Calculated properties

- PoTeSe (space group R3m, #160): r2SCAN+rVV10 volume 32.9 Å³/atom
- Mn2NiAl (space group P4/mmm): r2SCAN+rVV10 density 6.34 g/cm³, energy above competing phases 37 meV/atom, cohesive energy 4.20 eV/atom, states at Fermi level 0.59 per eV per atom
- LiFeCr4S8 (space group F-43m, #216): r²SCAN largest atomic moment 3.53 μB, magnetisation 0.33 T, lead of parallel spins over the best other order -106 meV per magnetic atom
- PbCu2O2 (space group C2/c): HSE theoretical band gap 1.49 eV; vs lab value: band gap 1.7 eV (powder, optical measurement)